Calculated properties

| formula | symmetry | case | functional | remark | result | observed |
|---|---|---|---|---|---|---|
| InSb (indium antimonide) | - | (110) thin film, about 12 Å thick | DFT (PBE) | - | unit-cell edge length a 4.693 Å; lattice parameter b 6.636 Å; mean nearest-neighbour (NN) spacing 2.859 Å; vertical height h between the lowest and highest atoms 9.926 Å | - |
| HgGeN2 | #156 | lithium atom occupying a mercury lattice site, 11.1% Li | AM05 | doubtful | electronic DOS in a window of about ±0.4 eV centered on the Fermi energy 0.191 states/eV per atom | - |
| NbMoSe4 | Cm | sheet, 1 layer | DFT-LDA | - | electronic DOS in a window of about ±0.2 eV centered on the Fermi energy 0.697 states/eV per atom | - |
| Ta2O5 | Cmmm | (010) surface, 6.5 Å film | PW91 | - | EA 3.55 eV | Ta2O5 (phase not stated): electron affinity 3.3 eV |
| ThCu2Si2 (100) | #139 | 6.1 Å film | DFT (PBEsol) | - | theoretical energy gap 0.00 eV | - |
| InGaAl2P4 | Cm | (010) surface, 5.9 Å film | DFT (PBEsol) | - | surface formation energy 0.92 J/m2 | - |
| 1T-tantalum disulfide | #164 | 2D form, 4 layers | DFT-LDA | - | electronic DOS in a window of about ±0.2 eV centered on the Fermi energy 0.487 states/eV per atom | - |
| ordered Cd0.5Hg0.5S (100) | #31 | 8.5 Å film | DFT (r2SCAN) | - | surface formation energy 0.30 J/m2 | - |
| CrB-type nickel monoboride | - | - | DFT (PBEsol) | - | cell volume per atom 7.8 Å³/atom | volume 8.02 Å³/atom (diffraction) |
| SrCaAsI | Pmm2 | - | DFT (r2SCAN) | - | unit-cell edge length a 4.886 Å; lattice parameter b 4.979 Å; lattice constant c 7.346 Å | - |
| TaSn2S3Se3 | - | As substituting for S (site 1 of 3) in a sheet, 1 in 9 | SevenNet-l3i5 (machine-learned potential) | - | substitution energy 1.03 eV | - |
| monoclinic ZrO2 | P21/c | neutral Zr vacancy, 24-atom cell | DFT (PBE) | doubtful: the moment doesn't fit the electron count, so bands are partly filled on this k-mesh | total spin moment per cell 2.335 Bohr magnetons; maximum local spin moment 0.715 Bohr magnetons | - |